Sm3DyN4 (Pm-3m, cubic) by HSE06 (remark: 4f levels left out) → theoretical band gap Eg 0.69 eV
SrMoO3(SeO3) (P-1, triclinic) by r2SCAN → VB1–VB2 splitting 0.01 eV
Y2Fe2RhIr2B4 (Fmmm, orthorhombic) by r2SCAN → formation energy from the elements -0.61 eV atom⁻¹
LiSmS2 (R-3m, rhombohedral) by r2SCAN → VB1–VB2 splitting 0.14 eV
PuSi2 (P6/mmm, hexagonal) by r2SCAN → average Pu Bader charge 1.23 e, average Si Bader charge -0.61 e
Li3Mg2UO6 (C2/m, monoclinic) by r2SCAN+U → distance between the nearest lithium and oxygen atoms 2.06 angstrom, distance between the nearest magnesium and oxygen atoms 2.10 angstrom, distance between the nearest uranium and oxygen atoms 2.11 angstrom
Ni3Sb2Se2 (C2/m) by r2SCAN → g(EF) 0.32 per eV per atom
Y2IrB10 (Pbam, orthorhombic) by r2SCAN → absorption cross section per particle volume (C_abs/V) for a small sphere immersed in water, 400 to 700 nm 11 μm²/μm³, absorption cross section per particle volume (C_abs/V) for a small sphere immersed in water, 700 to 1350 nm 8.0 μm²/μm³
BaAlSbS4 (P21/m, monoclinic) by r2SCAN+rVV10 shifted to the HSE06 gap → long-wavelength index of refraction 2.36, ε∞ 5.58, index of refraction at 589 nm 2.51, double refraction at long wavelengths 0.049, birefringence at a wavelength of 589 nm 0.063, V-number 12
Cs3Cr2Br9 (P63/mmc, hexagonal) by r2SCAN+U+rVV10 → electric field gradient (EFG) Vzz at chromium nuclei -0.133 ×10²¹ V/m², EFG asymmetry (Cr) 0.10, Cr quadrupolar coupling constant CQ (absolute value) 0.483 MHz, highest nuclear quadrupole resonance frequency of chromium 0.242 MHz
HgPuCl6 (C2/m, monoclinic) by r2SCAN+rVV10 → local magnetic moment on Pu 3.86 μB
La3MgCo (C2/m, monoclinic) by r2SCAN → electric field gradient (EFG) Vzz at magnesium nuclei -0.19 ×10²¹ V/m², EFG asymmetry (Mg) 0.79, Mg quadrupolar coupling constant CQ (absolute value) 0.913 MHz, highest nuclear quadrupole resonance frequency of magnesium 0.250 MHz, electric field gradient (EFG) Vzz at cobalt nuclei -3.62 ×10²¹ V/m², EFG asymmetry (Co) 0.83
Pd8GaAs2 (Immm, orthorhombic) by r2SCAN → elastic constant C11 213 GPa, elastic constant C12 122 GPa, elastic constant C13 161 GPa, elastic constant C22 224 GPa, elastic constant C23 114 GPa, elastic constant C33 180 GPa
HfCuAl (Imma, orthorhombic) by r2SCAN → optical dielectric constant (real part, 633 nm) -5.7, imaginary dielectric function ε2(633 nm) 16
C11H11ClFeSi (Cc, monoclinic) by r2SCAN+rVV10 → Fe 3d PDOS per atom integrated over occupied states 6.7, Fe 3d-band center vs. VBM (occupied states) -0.67 eV, Si 3p PDOS per atom integrated over occupied states 1.9, C 2p PDOS per atom integrated over occupied states 3.2, H 1s PDOS per atom integrated over occupied states 0.6, H 1s-band center vs. VBM (occupied states) -6.48 eV
NbFeNi2 (I4/mmm) by r2SCAN → G 88.3 GPa, tensile modulus 231 GPa, Poisson's ratio 0.31, ρ 8.88 g/cm^3, bulk modulus (K) 200 GPa, universal anisotropy index A^U 1.2
NbFe4In (F-43m, cubic) by r2SCAN → Fermi-level DOS projected onto Nb 4d orbitals (per eV per Nb atom) 0.58, Fermi-level DOS projected onto Fe 3d orbitals (per eV per Fe atom) 0.33, Fermi-level DOS projected onto In 5s orbitals (per eV per In atom) 0.021, Fermi-level DOS projected onto In 5p orbitals (per eV per In atom) 0.31
Fe3Ni6Al (P21/m) by r2SCAN → magnetic moment per atom 1.21 Bohr magnetons per atom
RhPdPt (Pmmn, orthorhombic) by r2SCAN → volume per atom 14.6 Å³ per atom
LiMgPdSn-type MnFeNiGa by r2SCAN with spin–orbit coupling → spin magnetisation 0.95 T; vs experiment: saturation moment per atom = 0.8625 μB (5 K, SQUID magnetometry)
Ti6Co7 (R-3m, rhombohedral) by r2SCAN → average Bader volume of Ti 11.7 Å3, average Bader volume of Co 14.3 Å3
NbNiB3 (Cmcm, orthorhombic) by r2SCAN → bulk modulus (K) 280 GPa
NbFeOsAl (F-43m, cubic) by r2SCAN shifted to the HSE06 gap → long-wavelength index of refraction 4.89, ε∞ 24.0, index of refraction at 589 nm 5.88, threshold energy for direct absorption of 1 per micrometer 0.96 eV, theoretical E_onset − Eg 0.06 eV, threshold energy for direct absorption of 10 per micrometer 1.69 eV
Tl2CrF5 (P4/mmm, tetragonal) by r2SCAN+U → electron DOS effective mass 3.0 m_e, effective density of states at the conduction band edge at 300 K 1.3e+20 per cm³, separation between the lowest conduction band and the next one of the same spin 0.00 eV, mh* 2.9 m_e, hole DOS effective mass 2.5 m_e, valence band effective density of states Nv at 300 K 1e+20 per cm³